{"formula": "FePb2TaO6", "sg": "Fm-3m", "xc": "MACE-MPA-0 (machine-learned potential)", "volume per atom [Å^3/atom]": 13.3}
{"formula": "Ge5Si3", "sg": "Cm", "xc": "Tersoff (force field)", "volume per atom [Å^3/atom]": 21.6}
{"formula": "rhombohedral CuAlC2O6", "sg": "R-3", "case": "-1.5% isotropic strain within the (0001) plane", "xc": "WC", "volume per atom [Å^3/atom]": 8.9}
{"formula": "B2 PtTi", "experiment": "volume 16.26 Å³/atom (diffraction)", "xc": "PBE", "volume per atom [Å^3/atom]": 16.1}
{"formula": "trigonal Zn4S3Se", "sg": "P3m1", "xc": "PET-OMat-S+D3(BJ) (machine-learned potential)", "volume per atom [Å^3/atom]": 20.2}
{"formula": "cubic CuNi2O4", "sg": "Fd-3m", "xc": "PBEsol", "volume per atom [Å^3/atom]": 9.4}
{"formula": "cubic Sr2MgWO6", "xc": "PBEsol", "volume per atom [Å^3/atom]": 12.3}
{"formula": "cubic CaRuO3", "experiment": "CaRuO3 (Pnma): volume 11.29 Å³/atom (diffraction)", "xc": "PBEsol", "volume per atom [Å^3/atom]": 11.6}
{"formula": "monoclinic SnMoSe4", "sg": "P2/m", "xc": "rev-vdW-DF2", "volume per atom [Å^3/atom]": 23.5}
{"formula": "rhombohedral CuInTe2", "sg": "R3m", "case": "+0.8% isotropic strain within the (0001) plane", "experiment": "unstrained CuInTe2 (I-42d): volume 29.33 Å³/atom (diffraction)", "xc": "PET-OMAD-S (machine-learned potential)", "volume per atom [Å^3/atom]": 29.9}
{"formula": "hexagonal Ti3AlC2", "sg": "P63/mmc", "xc": "PBE", "volume per atom [Å^3/atom]": 12.8}
{"formula": "CoPt3GeSi3", "sg": "Pm", "case": "+2% biaxial strain in the (010) plane", "xc": "PBE", "volume per atom [Å^3/atom]": 15.0}
{"formula": "orthorhombic MnFe3Pt2Pd2", "sg": "Pmmm", "xc": "PBEsol", "volume per atom [Å^3/atom]": 13.5}
{"formula": "Zn5S2Se3", "sg": "I-4m2", "xc": "optB86b-vdW", "volume per atom [Å^3/atom]": 21.7}
{"formula": "GeHf2N4", "sg": "I-42d", "xc": "PET-MAD-S 1.6 (machine-learned potential)", "volume per atom [Å^3/atom]": 12.6}
{"formula": "rhombohedral ZnRuP2", "sg": "R3m", "xc": "PET-OMat-S (machine-learned potential)", "volume per atom [Å^3/atom]": 19.1}
{"formula": "cubic Sn2RuTaO6", "sg": "Fm-3m", "xc": "PBEsol", "volume per atom [Å^3/atom]": 12.5}
{"formula": "hexagonal AlB5N6", "sg": "P-62m", "xc": "PBE+D3(BJ)", "volume per atom [Å^3/atom]": 9.5}
{"formula": "cubic SrBaRu2O6", "sg": "Fm-3m", "xc": "PBE", "volume per atom [Å^3/atom]": 12.9}
{"formula": "monoclinic Ga2AlN3", "sg": "C2/c", "xc": "PBEsol", "volume per atom [Å^3/atom]": 9.0}
{"formula": "LaAl2Ge2", "sg": "P-3m1", "experiment": "volume 22.43 Å³/atom (diffraction)", "xc": "PET-OMAD-S (machine-learned potential)", "volume per atom [Å^3/atom]": 21.9}
{"formula": "orthorhombic KAlTi2O6", "sg": "Amm2", "xc": "PBEsol", "volume per atom [Å^3/atom]": 16.0}
{"formula": "monoclinic YScInN3", "sg": "C2/m", "xc": "r²SCAN", "volume per atom [Å^3/atom]": 13.0}
{"formula": "Pb2HfTiO6", "sg": "Fm-3m", "case": "-0.75% biaxial strain in the (001) plane", "xc": "PET-MAD-S 1.6+D3(BJ) (machine-learned potential)", "volume per atom [Å^3/atom]": 12.8}
{"formula": "goethite (HFeO2)", "case": "spin-unpolarized", "experiment": "HFeO2 (Pnma): volume 8.55 Å³/atom (298 K, diffraction)", "xc": "WC", "volume per atom [Å^3/atom]": 7.1}
{"formula": "orthorhombic Cu2NiSn", "sg": "Amm2", "case": "-2% isotropic strain within the (001) plane", "experiment": "unstrained Cu2NiSn (Fm-3m): volume 13.26 Å³/atom (diffraction)", "xc": "PET-OMat-S (machine-learned potential)", "volume per atom [Å^3/atom]": 13.6}
{"formula": "rhombohedral PbSn3S4", "sg": "R-3m", "xc": "PBE", "volume per atom [Å^3/atom]": 25.5}
{"formula": "cubic TiSe", "sg": "Pm-3m", "experiment": "TiSe (P63/mmc): volume 17.06 Å³/atom (diffraction)", "xc": "r²SCAN", "volume per atom [Å^3/atom]": 16.4}
{"formula": "triclinic AlGaAs2", "sg": "P1", "xc": "PET-MAD-S 1.6 (machine-learned potential)", "volume per atom [Å^3/atom]": 22.9}
{"formula": "SrPbZr2O6", "sg": "I-42m", "case": "+1% uniaxial strain along [100]", "xc": "PBEsol", "volume per atom [Å^3/atom]": 13.9}
{"formula": "HfGeN2", "sg": "P4/mmm", "xc": "PET-OMAD-S (machine-learned potential)", "volume per atom [Å^3/atom]": 11.5}
{"formula": "tetragonal YSc2GaN4", "sg": "P4/mmm", "xc": "r²SCAN", "volume per atom [Å^3/atom]": 12.0}